First-principles data

LDA run on MgIrSn2 [Cmcm], +3% uniaxial strain along [001] finished: density of states within about 0.2 eV of the Fermi energy = 0.306 states/eV per atom
LAK run on Co2AgSn4 [R-3m] finished: density of states within about 0.2 eV of the Fermi energy = 0.494 states/eV per atom
AM05 run on TaNbN2 [Imm2] finished: density of states within about 0.2 eV of the Fermi energy = 0.076 states/eV per atom
PBEsol run on uranium digermanide (UGe2) [Cmmm], ε_biax = +4.5% in the (100) plane, all other strains zero finished: density of states within about 0.2 eV of the Fermi energy = 1.845 states/eV per atom, spin polarisation in the vicinity of the Fermi level = 64.91 %, largest on-site spin moment = 1.643 μB, strain energy = 46.00 meV/atom, mean in-plane normal stress in the tension-positive convention = 7.645 GPa [experiment: unstrained UGe2 (orthorhombic, Cmmm): ordered moment = 1.5 μB (single crystal, for U)]
OFR2 run on 1T-niobium disulphide [P-3m1], +2.4% uniaxial deformation along [1-100] finished: density of states within about 0.2 eV of the Fermi energy = 0.646 states/eV per atom, mean carrier speed at the Fermi energy = 4.236 10⁵ m/s
r2SCAN run on CdAg2AuSc4 [R-3m], +1% uniaxial deformation along [0001] finished: density of states within about 0.2 eV of the Fermi energy = 0.723 states/eV per atom, strain energy = 0.893 meV/atom, tension-positive uniaxial stress = 1.339 GPa
r2SCAN run on Hf3Si [Pmmn] finished: density of states within about 0.2 eV of the Fermi energy = 0.507 states/eV per atom
PBEsol run on ZnCuO2 [P3m1], +1% uniaxial deformation along [1-100] finished: density of states within about 0.2 eV of the Fermi energy = 0.675 states/eV per atom, mean carrier speed at the Fermi energy = 2.168 10⁵ m/s, strain energy = 0.259 meV/atom